Computed values

Co2FeAl (#225), (110) slab, thickness t = 6.0 Å by DFT-PBEsol -> workfunction 4.9 eV
HgZnSeTe (P3m1), (11-20) surface, 8.6 Å film by DFT-HSE06 -> computed direct gap Eg,dir 1.922 eV
CdI2-type platinum(IV) selenide, ultrathin sheet, 2L by PBE+D3(BJ) -> E_vac − E_VBM 4.8 eV
cubic niobium(IV) carbide, (001) slab, thickness t = 4.5 Å by PW91 -> workfunction 3.4 eV [lab value: NbC (Fm-3m): work function 4.02 eV (298 K)]
AlSb (F-43m), (110) surface, 10.9 Å film by DFT-r2SCAN -> electron affinity (EA) 4.3 eV [lab value: electron affinity 3.65 eV (single crystal, (110) face, photoelectric threshold minus gap)]
Y2Sc3InN6 (#6) by PET-MAD-S 1.6 (machine-learned potential) -> average volume per atom 15 Å3/atom
Sc2Ge2Se5 (#164), ultrathin sheet, 2L by rev-vdW-DF2 -> ⟨dNN⟩ 2.718 angstrom, vertical height h between the lowest and highest atoms 28.75 angstrom, average layer spacing d_avg 15.95 angstrom
TaWSi4 (#65), (010) slab, thickness t = 11.9 Å by DFT-PBE -> surface formation energy 2.2 J m-2
rhombohedral elemental bismuth by DFT-PBE -> average volume per atom 37 Å3/atom [lab value: volume 35.38 Å³/atom (diffraction)]
Mo2S3Se (Pm), neutral Se vacancy, 36-atom cell by r2SCAN+D3(BJ) -> average outward displacement of the defect's nearest neighbors -0.019 angstrom, largest host-atom relaxation distance 0.114 angstrom
LiAlH4 (P-43m), (110) surface, 11.3 Å film by DFT (LDA) -> electron affinity (EA) 3.6 eV
CdZnSSe (P3m1), neutral Cd-on-S antisite, 36-atom cell, from the pure elements by DFT-PBEsol -> formation enthalpy 3.9 eV
hcp gold by DFT-PBEsol -> cell length a 2.867 angstrom, c 4.865 angstrom [lab value: a = 2.9, c = 4.88 Å (diffraction)]
ordered Mg0.5Zn0.5O (#166), point defect In_Zn, 1-in-7 replacement by DFT-PBE -> cell length a 3.081 angstrom, c 15.06 angstrom, mean dopant-site bond length (CN = 6) 2.236 angstrom, per-atom volume change ΔV/V0 4.345 %
In4P2AsSb (#8), (010) slab, thickness t = 10.7 Å by PET-OMat-S (machine-learned potential) -> surface formation energy 0.4 J m-2
NbTiO4 (#65), (010) slab, thickness t = 13.6 Å by DFT-PBE -> electronic DOS in a window of about ±0.2 eV centered on the Fermi energy 0.583 states/eV per atom
body-centered cubic tantalum metal, (110) slab, thickness t = 11.6 Å by DFT (LDA) -> electronic DOS in a window of about ±0.2 eV centered on the Fermi energy 1.353 states/eV per atom
HfPd2 (#139), (110) slab, thickness t = 12.1 Å by DFT-PBE -> ⟨dNN⟩ 2.741 angstrom, film thickness t from the outermost nuclear positions 9.557 angstrom, minimum nearest-neighbour distance 2.703 angstrom
HfMoN2 (#187), (11-20) slab, thickness t = 7.3 Å by DFT-r2SCAN -> workfunction 4.1 eV
bismuth oxyselenide (#139), (100) slab, thickness t = 3.9 Å by DFT-PBE -> ⟨dNN⟩ 2.289 angstrom, film thickness t from the outermost nuclear positions 1.982 angstrom, minimum nearest-neighbour distance 2.117 angstrom
3R-molybdenum(IV) selenide (#160), ultrathin sheet, 4L by DFT (LDA) (remark: doubtful) -> electron affinity (EA) 4.5 eV
B2 ScRu, point defect Zr_Sc, 12.5% Zr doping by DFT-r2SCAN (remark: doubtful) -> electronic DOS in a window of about ±0.4 eV centered on the Fermi energy 0.717 states/eV per atom
Al2GaP2As (#156), (11-20) slab, thickness t = 5.9 Å by DFT-PBEsol -> electron affinity (EA) 5.1 eV
ordered WTe1.25Se0.75, ultrathin sheet by DFT-r2SCAN (remark: doubtful: it includes the strain energy of another functional's geometry) -> enthalpy of mixing from the two-dimensional end members WTe2 and WSe2 of the same structure type 0.010 meV atom⁻¹